First-principles data

When tetragonal Sr2Pt4GeSb3 (P-4m2) is calculated with DFT-r2SCAN, the cell volume per atom is 22.5 Å³ per atom.

In the lab, NbPtSi (Pnma) shows a volume of 15.00 Å³/atom (diffraction). We ran PET-OMAD-S (machine-learned potential) on orthorhombic niobium platinum silicide (NbPtSi) (Pnma) and found that its cell volume per atom is 15.0 Å³ per atom.